First-principles data

crystal & space group & case & functional & remark & result & lab value \\
\hline
discandium carbide & P-3m1 & (10-10) face, 11.4 Å film & r2SCAN meta-GGA & - & mean nearest-neighbour distance 2.231 Å; separation of the film's two opposite outermost atomic planes 10.09 Å; minimum nearest-neighbour distance 2.155 Å & - \\
AgBaPdZn & R3m & (11-20) face, 9.0 Å film & HSE06 hybrid DFT & doubtful: it includes the strain energy of another functional's geometry & surface formation energy 0.65 J m⁻² & - \\
low-temperature orthorhombic sodium cyanide & Pmmn & (001) face, 4.9 Å film & HSE06 hybrid DFT & - & theoretical min. direct gap 6.752 eV & - \\
CsF$_{6}$NaPb & P312 & neutral F-site vacancy (V$_{F}$), 27-atom cell, from the pure elements & r2SCAN+rVV10 & - & E$_{f}$ 3.44 eV & - \\
hexagonal gallium telluride & P6$_{3}$/mmc & Pt incorporated on the Te sublattice (Pt$_{Te}$), 1 in 16 & vdW-DF3-opt1 & doubtful: it includes the strain energy of another functional's geometry & energy of substitution 1.31 eV & - \\
Ba$_{3}$CaO$_{4}$ & Pm-3m & - & SevenNet-0 (machine-learned potential) & - & Voigt–Reuss–Hill shear modulus 34.04 GPa; polycrystalline Young's modulus (Hill) 87.87 GPa; Poisson's ratio (Voigt–Reuss–Hill average) 0.291; aggregate compressional wave velocity V$_{P}$ 4.688 km/s; aggregate shear-wave velocity V$_{S}$ 2.547 km/s; elastic-constant Debye temperature T$_{D}$ 309.6 K & - \\
Ag5CuAu2 & Pmm2 & - & MACE-MPA-0 (machine-learned potential) & - & bulk modulus B$_{0}$ 95 GPa & - \\
magnesium acetylide & P4$_{2}$/mnm & Ag incorporated on the Mg sublattice (Ag$_{Mg}$), 1 in 16 & DFT-LDA & - & net spin magnetisation per cell 0.998 μ_B; maximum spin magnetic moment on a single atom 0.356 μ_B & - \\
Cd$_{2}$HgMgTe$_{4}$ & P3m1 & - & MACE-MPA-0+D3(BJ) (machine-learned potential) & - & bulk modulus B$_{0}$ 38 GPa & - \\
MoB-type tungsten monoboride & - & - & r2SCAN meta-GGA & - & average volume per atom 10.3 Å^3/atom & volume 10.27 Å³/atom (diffraction) \\
Cs$_{3}$F$_{3}$O$_{3}$Te & R3 & N incorporated on the O sublattice (N$_{O}$), 1 in 9 & HSE06 hybrid DFT & - & energy of substitution 4.97 eV & - \\
Ti2TaGe6 & C222 & (001) surface, 6.7 Å film & rev-vdW-DF2 & - & workfunction 4.15 eV & - \\
GeO$_{4}$Sn & I4$_{1}$md & (110) face, 9.2 Å film & r2SCAN meta-GGA & - & IP 8.39 eV & - \\
CoZnZr & P-62m & (10-10) face, 11.7 Å film & HSE06 hybrid DFT & - & density of states N(E) averaged over approximately E$_{F}$ ± 0.2 eV 0.533 states/eV per atom & - \\
Ag$_{2}$Pd$_{3}$Sn & P2/m & - & r2SCAN+SOC & - & density of states N(E) averaged over approximately E$_{F}$ ± 0.4 eV 0.315 states/eV per atom & - \\
Se$_{6}$Ti$_{2}$V & C2/m & atomically thin sheet, 2 layers & rVV10 & - & cleavage energy E$_{cl}$ 0.42 J m⁻² & - \\
TaNb14Rh & P4/mmm & neutral Rh-on-Nb antisite (site 5 of 5), 32-atom cell, from the pure elements & r2SCAN+SOC & doubtful: it includes the strain energy of another functional's geometry & E$_{f}$ -0.93 eV & - \\
AlBGa$_{2}$P$_{4}$ & P3m1 & neutral Ga-site vacancy (V$_{Ga}$) (site 1 of 2), 32-atom cell, from the pure elements & HSE06 hybrid DFT & doubtful: it includes the strain energy of another functional's geometry & E$_{f}$ 4.48 eV & - \\
Al$_{3}$B$_{3}$N$_{3}$P$_{2}$Sb & P31m & - & vdW-DF3-opt2 & - & formation energy from the elements -0.66 eV atom⁻¹ & - \\
BaSr & P6$_{3}$/mmc & K incorporated on the Ba sublattice (K$_{Ba}$), 1 in 18 & r2SCAN meta-GGA & - & energy of substitution 0.36 eV & - \\
C$_{4}$NbTa$_{2}$W & P4mm & (110) face, 8.8 Å film & r2SCAN+SOC & - & workfunction 3.70 eV & - \\
CsS$_{3}$ & P-1 & (010) face, 9.1 Å film & HSE06 hybrid DFT & - & CBM depth below vacuum 1.96 eV & - \\
C$_{2}$NbTa & R3m & S incorporated on the C sublattice (S$_{C}$) (site 5 of 8), 12.5% S & HSE06 hybrid DFT & - & density of states N(E) averaged over approximately E$_{F}$ ± 0.4 eV 0.272 states/eV per atom & - \\
BaO$_{5}$SrY$_{2}$ & Cm & - & MACE-MPA-0 (machine-learned potential) & - & aggregate shear-wave velocity V$_{S}$ 2.828 km/s; elastic-constant Debye temperature T$_{D}$ 364.3 K & - \\
BaFeP & P4/nmm & (101) face, 10.6 Å film & DFT (PBEsol) & - & magnetic moment 0.14 Bohr magnetons per atom & - \\
AgLaYZn & F-43m & (110) face, 12.9 Å film & DFT-LDA & - & density of states N(E) averaged over approximately E$_{F}$ ± 0.2 eV 1.115 states/eV per atom & - \\
Ru$_{7}$Ta$_{6}$ & R-3m & (10-11) face, 4.4 Å film & HSE06 hybrid DFT & doubtful: it includes the strain energy of another functional's geometry & surface formation energy 2.80 J m⁻² & - \\
Nb$_{2}$Ru$_{6}$TaTi$_{3}$ & P-3m1 & (10-10) face, 11.4 Å film & r2SCAN+SOC & - & density of states N(E) averaged over approximately E$_{F}$ ± 0.2 eV 0.689 states/eV per atom & - \\
Br$_{4}$Cl$_{2}$RuTl$_{2}$ & C2/m & - & HISS & - & maximum spin magnetic moment on a single atom 1.630 μ_B & - \\
Al$_{6}$Co$_{2}$Ni$_{3}$Rh & Amm2 & neutral Al-on-Ni antisite defect (Al$_{Ni}$) (site 2 of 3), 24-atom cell, from the pure elements & BEEF-vdW & doubtful: it includes the strain energy of another functional's geometry & E$_{f}$ 1.96 eV & - \\
12H polytype of cadmium iodide & P-3m1 & atomically thin sheet, 3 layers & N12 & - & IP 6.09 eV & - \\
Au$_{2}$Ba$_{8}$P & C2/m & - & MS-PBEl & - & density of states N(E) averaged over approximately E$_{F}$ ± 0.4 eV 1.089 states/eV per atom & - \\